Calculated properties

AlBiFe2O6 (No. 146); PBEsol; DOS at the Fermi level: 0.538 states/eV per atom; spin polarization around the Fermi energy: -100 %; maximum local spin moment: 3.640 μB
TiTa (No. 65), +1% (010) biaxial strain; PBE; DOS at the Fermi level: 1.861 states/eV per atom; mean magnitude of the group velocity on the Fermi surface: 3.385 10⁵ m/s; ΔE vs. the undeformed cell: 1.935 meV/atom; mean biaxial stress (tension positive): 1.798 GPa
WReO6 (No. 123), at 9 GPa; revTPSS; DOS at the Fermi level: 0.158 states/eV per atom
ReWS2Se2 (No. 187), uniaxial [1-100] strain of -2%; PBE+D3(BJ); DOS at the Fermi level: 0.310 states/eV per atom; ΔE vs. the undeformed cell: 4.404 meV/atom; stress along the uniaxial loading direction (positive for tension): -4.028 GPa
RuNiAl2 (No. 123), uniaxially strained by +3.6% along [001], zero transverse strain; LDA; DOS at the Fermi level: 0.353 states/eV per atom; mean magnitude of the group velocity on the Fermi surface: 5.389 10⁵ m/s; ΔE vs. the undeformed cell: 15.80 meV/atom; stress along the uniaxial loading direction (positive for tension): 11.07 GPa
RhCuAl (No. 156); PBEsol; DOS at the Fermi level: 0.451 states/eV per atom; mean magnitude of the group velocity on the Fermi surface: 5.496 10⁵ m/s
Mn3Co3AsSbP (P-6), at 7.5 GPa; rev-vdW-DF2; DOS at the Fermi level: 0.556 states/eV per atom; spin polarization around the Fermi energy: -62.22 %; maximum local spin moment: 2.808 μB
InTlNSb (No. 156); r2SCAN+rVV10; DOS at the Fermi level: 0.377 states/eV per atom
Al; LDA; DOS at the Fermi level: 0.407 states/eV per atom; mean magnitude of the group velocity on the Fermi surface: 14.39 10⁵ m/s; G_Hill: 30.23 GPa; E_Hill: 81.04 GPa; elastic stiffness constant C11: 119.8 GPa; elastic stiffness constant C12: 66.99 GPa; vs measured: shear modulus 25 GPa (approximate), Young's modulus 68.9 GPa (fcc), C11 106.8 GPa (single crystal, 300 K), C12 62.2 GPa (fcc, single crystal, 298 K)
Ge2Ga2Te5 (No. 164), at 1 GPa; rVV10; DOS at the Fermi level: 0.413 states/eV per atom
InS (P63mc); PBEsol (remark: doubtful); DOS at the Fermi level: 0.350 states/eV per atom
Rh (Fm-3m); r²SCAN; DOS at the Fermi level: 1.219 states/eV per atom; mean magnitude of the group velocity on the Fermi surface: 6.504 10⁵ m/s; G_Hill: 163.4 GPa; E_Hill: 410.8 GPa; elastic stiffness constant C11: 447.0 GPa; elastic stiffness constant C12: 199.1 GPa; vs measured: shear modulus 147 GPa (fcc, 298 K, annealed), Young's modulus 379 GPa (fcc, 293 K), C11 413 GPa (single crystal), C12 194 GPa (fcc, 300 K)
Y6GaC2Pb (No. 123); revPBE; DOS at the Fermi level: 0.316 states/eV per atom
ordered Sr0.5Ca0.5NbO3 (No. 123); LDA; DOS at the Fermi level: 0.258 states/eV per atom
MoReS4 (No. 187); PBE; DOS at the Fermi level: 0.928 states/eV per atom
LaNbC2 (R-3m), on the lattice of YNbC2; PBEsol; DOS at the Fermi level: 0.177 states/eV per atom; mean magnitude of the group velocity on the Fermi surface: 4.812 10⁵ m/s
cubic perovskite SrNbO3 (Pm-3m), +2.4% biaxial strain in the (001) plane, other dimensions held; PBE (remark: doubtful: the k-mesh, or the interpolation on it, may be too coarse); DOS at the Fermi level: 0.271 states/eV per atom
Pb2ZnH6 (No. 139); r²SCAN; DOS at the Fermi level: 0.119 states/eV per atom
rock-salt InN (Fm-3m), +1.5% shear strain between [110] and [001]; PW91; DOS at the Fermi level: 0.012 states/eV per atom; ΔE vs. the undeformed cell: 1.056 meV/atom; shear stress τ: 1.745 GPa
ordered Ba0.5Ca0.5NbO3 (No. 123); r²SCAN; DOS at the Fermi level: 0.263 states/eV per atom
Y2MnAlO6 (No. 123); LDA (remark: doubtful); DOS at the Fermi level: 0.226 states/eV per atom; maximum local spin moment: 1.897 μB
L12 FeNi3 (Pm-3m), +1% uniaxial strain along [001]; optB88-vdW; DOS at the Fermi level: 0.792 states/eV per atom; spin polarization around the Fermi energy: -62.46 %; maximum local spin moment: 2.842 μB; ΔE vs. the undeformed cell: 0.604 meV/atom; stress along the uniaxial loading direction (positive for tension): 1.717 GPa; vs measured: unstrained Fe0.25Ni0.75 (Pm-3m): ordered moment 3.1 μB (single crystal, for Fe, 300 K, atomically ordered, neutron scattering)
CoSi (No. 225); RPBE; DOS at the Fermi level: 0.666 states/eV per atom; mean magnitude of the group velocity on the Fermi surface: 4.722 10⁵ m/s
LiAuSb (F-43m), -1.5% uniaxial strain along [110]; PBE; DOS at the Fermi level: 0.434 states/eV per atom; mean magnitude of the group velocity on the Fermi surface: 7.822 10⁵ m/s; ΔE vs. the undeformed cell: 0.220 meV/atom; stress along the uniaxial loading direction (positive for tension): -0.127 GPa
MnCoNi6 (No. 123), +0.8% (001) biaxial strain; AM05; DOS at the Fermi level: 1.185 states/eV per atom; spin polarization around the Fermi energy: -62.77 %; maximum local spin moment: 3.085 μB
C54 TiSi2 (No. 70); r²SCAN; DOS at the Fermi level: 0.356 states/eV per atom
ordered ReS1.5Se0.5 (No. 156); r²SCAN; DOS at the Fermi level: 0.839 states/eV per atom
PbAlSiH (No. 156); optB88-vdW; DOS at the Fermi level: 0.114 states/eV per atom
Mn (No. 225), initial space group Fmmm, No. 69; rSCAN; DOS at the Fermi level: 1.340 states/eV per atom; mean magnitude of the group velocity on the Fermi surface: 4.332 10⁵ m/s; E − E_fcc: 0.00 meV/atom
ordered Zr0.75Ti0.25Ga0.25Al0.75 (No. 6); PW91; DOS at the Fermi level: 0.755 states/eV per atom
Ni; LAK; DOS at the Fermi level: 1.126 states/eV per atom; mean magnitude of the group velocity on the Fermi surface: 3.791 10⁵ m/s; spin polarization around the Fermi energy: -77.34 %; maximum local spin moment: 0.847 μB; vs measured: ordered moment 0.6 μB (fcc, for Ni, 0 K, neutron diffraction)
1T-PtSe2 (P-3m1); vdW-DF-cx; DOS at the Fermi level: 0.240 states/eV per atom; mean magnitude of the group velocity on the Fermi surface: 3.533 10⁵ m/s; G_Hill: 32.73 GPa; E_Hill: 82.81 GPa; elastic stiffness constant C11: 170.1 GPa; elastic stiffness constant C12: 61.31 GPa